We ran GAM on VSiP [P4/nmm] and found that its cell volume per atom is 12 A^3/atom.
We ran vdW-DF3-opt1 on ScBiO4 [#65] (+0.5% biaxial strain in the (010) plane) and found that its cell volume per atom is 13 A^3/atom.
When Hf2VIn [P4/mmm] (-0.5% biaxial strain in the (001) plane) is calculated with r²SCAN+rVV10, the cell volume per atom is 19 A^3/atom.
We ran PET-MAD-S 1.6+D3(BJ) (machine-learned potential) on ordered W0.5Mo0.5S0.5SeTe0.5 [#156] (-2% biaxial strain in the (0001) plane) and found that its cell volume per atom is 20 A^3/atom.
We ran CHGNet 0.3.0 (machine-learned potential) on Ag2YGaGeO6 [#5] (at 1.5 GPa) and found that its cell volume per atom is 15 A^3/atom.
We ran DFT (PBEsol) on Mg5ZnSe3Te3 [#156] (-1.5% biaxial strain in the (11-20) plane) and found that its cell volume per atom is 28 A^3/atom.
We ran vdW-DF3-opt2 on In4Al2N5Sb [#156] and found that its cell volume per atom is 16 A^3/atom.
When cubic Laves phase TiCo2 is calculated with DFT (PBEsol), the cell volume per atom is 12 A^3/atom. When TiCo2 (Fd-3m) is measured, the volume is 12.55 Å³/atom (diffraction).
We ran DFT (r2SCAN) on SrCuS2 [#63] and found that its cell volume per atom is 23 A^3/atom.
When pyrite-type PbO2 [#205] (+3% uniaxial strain along [111]) is calculated with SevenNet-0 (machine-learned potential), the cell volume per atom is 14 A^3/atom. Measurements on unstrained PbO2 (P42/mnm) find a volume of 13.87 Å³/atom (diffraction).
When CSe2 [Cmce] is calculated with HSE06+D3, the cell volume per atom is 33 A^3/atom.
We ran hybrid DFT (HSE06) on PbTe [#194] (+2% uniaxial strain along [0001]) and found that its cell volume per atom is 35 A^3/atom. In the lab, unstrained PbTe (Fm-3m) shows a volume of 33.36 Å³/atom (120 K, diffraction).
When Ru9Mo [#187] is calculated with DFT (PBEsol), the cell volume per atom is 13 A^3/atom.
When Nb3Ru2Mo4 [#164] is calculated with r²SCAN-L, the cell volume per atom is 16 A^3/atom.
When Fe3Pt2Ni [#12] is calculated with hybrid DFT (HSE06), the cell volume per atom is 14 A^3/atom.
When SbCl5 [P21/c] is calculated with PET-MAD-S 1.6+D3(BJ) (machine-learned potential), the cell volume per atom is 27 A^3/atom. In the lab, it shows a volume of 27.27 Å³/atom (diffraction).